Q: What does PBEsol give for a sheet of ordered Zn0.5Hg0.5Br2?
A: The E_form is -0.75 eV per atom.

Q: What does PBE+U give for Cu2CoInF7 (space group No. 74)?
A: The cell length a is 7.736 Å, the unit-cell parameter b is 10.90 Å and the lattice parameter c is 7.192 Å.

Task: estimate the PBEsol result for CuInAsCl (space group No. 24) (+1% biaxial strain parallel to (100)) (remark: doubtful).
Answer: electronic density of states near the Fermi level (within about 0.2 eV) 0.022 states/eV per atom

Task: estimate the PBE result for Cu3ZnO4 (space group No. 44).
Answer: electronic density of states near the Fermi level (within about 0.2 eV) 0.542 states/eV per atom, spin polarisation in the vicinity of the Fermi level -17.07 % and maximum atom-resolved spin moment 0.551 μ_B

Task: estimate the HSE06 result for marcasite-type FeSe2 (+2.4% [010] uniaxial strain) (remark: doubtful: the k-points may have missed a band edge, or a crossing of bands).
Answer: calculated energy band gap 1.60 eV
As measured, unstrained FeSe2 (Pnnm) has a band gap of 0.9 eV.

Task: estimate the LDA result for BaFe2P2I2 (space group Immm) (no spin) (remark: doubtful: it includes the strain energy of another functional's geometry).
Answer: total energy with respect to the ferromagnetically initialised solution 41.27 meV per Fe atom

Task: estimate the PBE result for LaGaIn2O6 (space group R3) (remark: without LO-TO splitting).
Answer: ω_max(Γ) 590 cm⁻¹

Q: What does PET-OMat-S (machine-learned potential) give for W2CoNiSi8 (space group No. 10)?
A: The frequency of the lowest Γ-point optical mode (negative values denote imaginary frequencies) is -71.75 cm⁻¹.

Task: estimate the SevenNet-l3i5 (machine-learned potential) result for B2 RuAl (space group No. 221).
Answer: Hill-averaged shear modulus GH 64.58 GPa, modulus of elasticity (Hill average) 175.6 GPa, second-order elastic constant C11 329.3 GPa, second-order elastic constant C12 147.6 GPa, second-order elastic constant C44 51.26 GPa and Poisson's ratio from the Hill-averaged bulk and shear moduli 0.359
As measured, RuAl (Pm-3m) has a shear modulus of 106 GPa (polycrystal, experimental column of Table 8), a Young's modulus of 267 GPa and a Poisson's ratio of 0.28 (polycrystal, experimental column of Table 8).

Q: What does MACE-MPA-0 (machine-learned potential) give for Ta2TiSi6 (space group No. 21) (-3% [010] uniaxial strain)?
A: The ΔE vs. the undeformed cell is 15.10 meV/atom and the σ (uniaxial, tension positive) is -11.44 GPa.

Q: What does PBEsol give for Ir8Ge3Si (space group Pmm2)?
A: The electronic density of states near the Fermi level (within about 0.4 eV) is 0.489 states/eV per atom.

Task: estimate the PBE result for MnFePdNi5 (space group No. 38) (under biaxial strain of +3% in the (001) plane, other dimensions fixed).
Answer: net spin moment 1.25 μB per atom

Task: estimate the EAM (force field) result for Ti3Ta2Al11 (space group No. 99) (+1.2% [100] uniaxial strain).
Answer: ΔE vs. the undeformed cell -0.112 meV/atom and σ (uniaxial, tension positive) -0.153 GPa

Q: What does PBE0 give for IF3 (space group No. 36)?
A: The calculated minimum vertical band gap is 4.158 eV.

Q: What does PBE give for Ti2IrRuSi4 (space group No. 6)?
A: The electronic density of states near the Fermi level (within about 0.2 eV) is 0.606 states/eV per atom.

Task: estimate the PET-OMAD-S+D3(BJ) (machine-learned potential) result for Ca3SiSe (space group No. 74).
Answer: Hill-averaged shear modulus GH 17.97 GPa, modulus of elasticity (Hill average) 46.92 GPa, Poisson's ratio from the Hill-averaged bulk and shear moduli 0.305, longitudinal wave speed cL in a polycrystal 4.937 km s⁻¹, S-wave velocity of the polycrystalline material 2.613 km s⁻¹ and Debye temperature derived from elastic moduli 284.1 K

Task: estimate the HSE06 result for a sheet of InSbSeTe2 (at the lattice parameters of BiSbSeTe2) (remark: doubtful).
Answer: electron affinity χ 4.23 eV

Task: estimate the PBEsol result for WC-type MoN (remark: without LO-TO splitting).
Answer: ω_max(Γ) 509 cm⁻¹

Q: What does LAK give for Hf4TaN5 (space group I4/mmm) (remark: doubtful)?
A: The electronic density of states near the Fermi level (within about 0.2 eV) is 0.312 states/eV per atom.

Q: What does PBEsol give for rocksalt NbN?
A: The mass per unit volume is 8.502 g/cm³, the mean nearest-neighbour (NN) spacing is 2.186 Å, the cell length a is 4.371 Å and the average Nb-site bond length (6 nearest neighbors) is 2.186 Å.
In the lab, it shows a density of 8.4 g/cm³ (fcc, 298 K) and a = 4.393 Å (fcc, 298 K).

Q: What does GLLB-SC give for a sheet of GeS?
A: The effective mass of electrons is 0.43 m_e.

Q: What does PBE give for NaLiAl2O4 (space group No. 7) (-1% biaxial strain parallel to (100))?
A: The effective mass of electrons is 0.45 m_e.

Task: estimate the WC result for NaMgAs (space group No. 129) (-0.75% biaxial strain parallel to (001)).
Answer: cell volume per atom 22.9 Å3/atom
Experimentally, unstrained NaMgAs (P4/nmm) has a volume of 23.18 Å³/atom (diffraction).

Task: estimate the PBE+U result for YCrTeO6 (space group No. 163).
Answer: cell volume per atom 12.7 Å3/atom

Q: What does PBE give for Bi2TiAlO6 (space group No. 123) (at p = 3 GPa)?
A: The cell volume per atom is 11.6 Å3/atom.

Q: What does PBEsol give for Ti2NbN3 (space group No. 139) (under biaxial strain of +2.4% in the (001) plane, other dimensions fixed)?
A: The mean nearest-neighbour (NN) spacing is 2.100 Å, the shortest center-to-vertex distance in the Nb coordination polyhedron is 2.167 Å and the largest Nb–ligand distance in the first coordination shell is 2.189 Å.

Task: estimate the PBE+D3(BJ) result for MoWS2Se2 (space group P-6m2).
Answer: cell length a 3.211 Å, lattice parameter c 12.45 Å, mass per unit volume 7.495 g/cm³, mean nearest-neighbour (NN) spacing 2.468 Å, shortest center-to-vertex distance in the Mo coordination polyhedron 2.515 Å and largest Mo–ligand distance in the first coordination shell 2.515 Å

Task: estimate the PET-OMAD-S (machine-learned potential) result for ordered In0.5Ga0.5As (space group No. 5) (P-4m2 configuration).
Answer: cell volume per atom 25.4 Å3/atom

Q: What does r2SCAN+D3(BJ) give for SiO2 (space group No. 141)?
A: The calculated minimum vertical band gap is 7.829 eV.
Experimentally, SiO2 (P42/mnm) has an optical gap of 8.75 eV (single crystal, 290 K, optical absorption threshold).

Task: estimate the LDA result for LaTi3Si4 (space group No. 6) (under biaxial strain of -3.6% in the (010) plane, other dimensions fixed).
Answer: electronic density of states near the Fermi level (within about 0.2 eV) 0.560 states/eV per atom, ΔE vs. the undeformed cell 42.12 meV/atom and mean in-plane normal stress in the tension-positive convention -11.80 GPa

Task: estimate the MACE-MPA-0 (machine-learned potential) result for tetragonal BaO2 (space group No. 139) (remark: without LO-TO splitting).
Answer: ω_max(Γ) 921 cm⁻¹
Experimentally, BaO2 (I4/mmm) has a highest zone-centre phonon of 843 cm⁻¹ (powder, Raman).

Q: What does PBE give for SnGeN2 (space group I-42d) (at 9 GPa)?
A: The cell length a is 5.574 Å, the lattice parameter c is 7.018 Å, the mass per unit volume is 6.681 g/cm³, the mean nearest-neighbour (NN) spacing is 2.033 Å, the shortest center-to-vertex distance in the Ge coordination polyhedron is 1.874 Å and the largest Ge–ligand distance in the first coordination shell is 1.874 Å.